Simulation summary

When LiPt4Sc3 (P4/mmm) is calculated with r²SCAN+rVV10, the ΔH_f is -1.17 eV/atom.
We ran r2SCAN meta-GGA on NbRh5Ti6 (Immm) and found that its ΔH_f is -0.73 eV/atom.
We ran r²SCAN+D4 on SScSe2 (Cmcm) and found that its ΔH_f is -1.24 eV/atom.
We ran r2SCAN meta-GGA on ordered CdSn0.5Si0.5N2 (Pmn21) and found that its ΔH_f is -0.26 eV/atom.
We ran r²SCAN0 on F48InTi7Zn8 (R-3) and found that its ΔH_f is -3.27 eV/atom.
We ran vdW-DF-cx on SbTe2 (P-3m1) and found that its ΔH_f is -0.04 eV/atom.
We ran r²SCAN+rVV10 on Au2Br11Cs3 (P21/c) and found that its ΔH_f is -0.95 eV/atom.
When B4CaNb (P6/mmm) is calculated with DFT (PBEsol), the ΔH_f is -0.59 eV/atom.
We ran r2SCAN meta-GGA on L12 scandium trialuminide and found that its ΔH_f is -0.48 eV/atom. In experiments on it, the formation enthalpy is -174 kJ/mol (L12 ordered cubic, 300 K).
We ran r2SCAN meta-GGA on Au3CsGa2 (Pnma) and found that its ΔH_f is -0.35 eV/atom.
We ran r2SCAN meta-GGA on Rh5Sc6 (I4/mmm) and found that its ΔH_f is -0.96 eV/atom.
We ran r²SCAN+rVV10 on M-yttrium orthoniobate and found that its ΔH_f is -3.52 eV/atom.